How well do first-principles methods describe O3-type NaCoO2?

Thermal expansion at 300 K
- calculated, DFT-PBEsol: 10.01 10⁻⁶/K
- calculated, PET-OMAD-S (machine-learned potential): 8.71 10⁻⁶/K
- calculated, DFT (LDA): 9.256 10⁻⁶/K
- lab: 9.8 10⁻⁶/K (O3-type layered, powder, in the basal plane, 300 K, temperature-dependent synchrotron XRD)
- lab: 17.1 10⁻⁶/K (O3-type layered, powder, along c, 300 K, temperature-dependent synchrotron XRD)

Lattice thermal conductivity at 300 K
- calculated, r2SCAN+U: 41 W/(m K)
- calculated, Boltzmann equation in the hybrid HSE06, by the Boltzmann equation in HSE06: 39.48 W/(m K)
- calculated, PET-MAD-S 1.6+D3(BJ) (machine-learned potential): 44.13 W/(m K)
- calculated, DFT-PBEsol: 35.12 W/(m K)
- calculated, Boltzmann equation in PET-MAD (on a structure that the potential relaxed and DFT didn't), by the Boltzmann equation in a learned potential: 41.1 W/(m K)
- calculated, PET-OMAD-S (machine-learned potential): 30.86 W/(m K)
- calculated, Boltzmann equation in r2SCAN+U: 40.71 W/(m K)
- calculated, PET-OMat-S (machine-learned potential): 26.17 W/(m K)
- calculated, DFT-r2SCAN: 41.09 W/(m K)
- lab: 37 W/(m K) (thermal conductivity, in the basal plane, 300 K)

Highest zone-center phonon (calculated without LO-TO splitting)
- calculated, DFT-PBE: 557.2 cm⁻¹
- calculated, DFT (LDA): 596.8 cm⁻¹
- calculated, SevenNet-0 (machine-learned potential): 449.5 cm⁻¹
- calculated, DFT-PBEsol: 576.7 cm⁻¹
- calculated, r2SCAN+U: 614 cm⁻¹
- calculated, PET-OMAD-S (machine-learned potential): 578.4 cm⁻¹
- calculated, MACE-MPA-0+D3(BJ) (machine-learned potential): 459 cm⁻¹
- calculated, PBE+U: 585.4 cm⁻¹
- calculated, PET-MAD-S 1.6+D3(BJ) (machine-learned potential): 583.2 cm⁻¹
- lab: 586.4 cm⁻¹ (alpha, three-layer hexagonal cell, powder, 300 K, Raman)

Lattice constant a
- calculated, DFT-r2SCAN: 2.884 Å
- calculated, DFT-PBE: 2.928 Å
- calculated, DFT-PBEsol: 2.89 Å
- lab: 2.886 Å (O3-type layered, 300 K, hexagonal setting, synchrotron powder XRD)
- lab: 2.889 Å (O3 three-layer trigonal, single crystal, hexagonal setting, single-crystal diffraction)
- lab: 2.88 Å (rhombohedral, ABCABC oxygen packing, powder)
- lab: 2.888 Å (rhombohedral layered, 300 K, hexagonal setting, powder XRD)

Lattice constant c
- calculated, DFT-r2SCAN: 15.45 Å
- calculated, DFT-PBE: 15.6 Å
- calculated, DFT-PBEsol: 15.38 Å
- lab: 15.609 Å (O3 three-layer trigonal, single crystal, hexagonal setting, single-crystal diffraction)
- lab: 15.587 Å (O3-type layered, 300 K, hexagonal setting, synchrotron powder XRD)
- lab: 15.58 Å (rhombohedral, ABCABC oxygen packing, powder)